Simulation summary

Br substituting for Te in Zr7Te (space group Fm-3m) (1 in 4) was studied in DFT-r2SCAN, where its unit-cell edge length a equals 8.981 Å, its mean dopant–neighbour distance over the 12 closest atoms equals 3.212 Å and its ΔV<sub>atom</sub>/V<sub>atom</sub> equals 0.174 %.
In<sub>5</sub>AlAs<sub>2</sub>Sb<sub>4</sub> (space group Pm) was studied in DFT-r2SCAN, where its unit-cell edge length a equals 7.759 Å, its lattice parameter b equals 4.487 Å and its lattice parameter c equals 10.98 Å.
Within DFT-PBEsol, a film, in (11-20) orientation, of TiAgIn (with a thickness of about 9 Å) is found to have a unit-cell edge length a of 5.835 Å, a lattice parameter b of 8.035 Å, a mean nearest-neighbor separation of 2.783 Å and a vertical height h between the lowest and highest atoms of 7.423 Å.
Mg<sub>6</sub>AgAl (space group Fmmm) was studied in DFT-PBEsol (remark: doubtful: the k-mesh, or the interpolation on it, may be too coarse), where its unit-cell edge length a equals 6.104 Å, its lattice parameter b equals 6.139 Å and its lattice parameter c equals 17.42 Å.
Within DFT-r2SCAN, NbNi<sub>5</sub> (space group P-1) is found to have a unit-cell edge length a of 3.550 Å, a lattice parameter b of 4.411 Å, a lattice parameter c of 5.102 Å, a D<sub>calc</sub> of 9.288 g/cc, a mean nearest-neighbor separation of 2.487 Å and a mean separation ⟨d⟩ between niobium and its 12 closest neighbors of 2.552 Å.
Experiment gives Sr2Bi2O5 (Pnma) a = 14.307 Å (powder XRD, on the paper's own axes). Within DFT-HSE06, Sr<sub>2</sub>Bi<sub>2</sub>O<sub>5</sub> (space group Pnma) is found to have a unit-cell edge length a of 14.55 Å, a lattice parameter b of 6.168 Å and a lattice parameter c of 7.682 Å.
Within DFT-r2SCAN, In7P6Sb (space group P1) is found to have a unit-cell edge length a of 4.241 Å, a lattice parameter b of 7.341 Å and a lattice parameter c of 12.72 Å.
Na substituting for Ba (site 2 of 2) in Ba2HfSe4 (space group P21/m) (12.5% Na) was studied in DFT-r2SCAN, where its unit-cell edge length a equals 7.503 Å, its lattice parameter b equals 7.124 Å, its lattice parameter c equals 9.208 Å, its mean dopant–neighbour distance over the 6 closest atoms equals 3.348 Å and its ΔV<sub>atom</sub>/V<sub>atom</sub> equals -1.482 %.
Within HSE06+D3, Sc2CF2 (space group P-3m1) is found to have a unit-cell edge length a of 3.281 Å, a D<sub>calc</sub> of 3.683 g/cc, a mean nearest-neighbor separation of 2.211 Å and an average spacing between adjacent layers of 6.768 Å.
Au5Cu7 (space group C2/m) was studied in DFT-r2SCAN, where its unit-cell edge length a equals 11.55 Å, its lattice parameter b equals 3.775 Å and its lattice parameter c equals 8.639 Å.
PdCuP<sub>2</sub>O<sub>7</sub> (space group C2) was studied in DFT-PBEsol (remark: not the ground state), where its unit-cell edge length a equals 7.781 Å, its lattice parameter b equals 8.197 Å and its lattice parameter c equals 5.029 Å.
InGa5As6 (space group P-4m2) was studied in DFT-PBEsol, where its unit-cell edge length a equals 4.051 Å and its lattice parameter c equals 17.20 Å.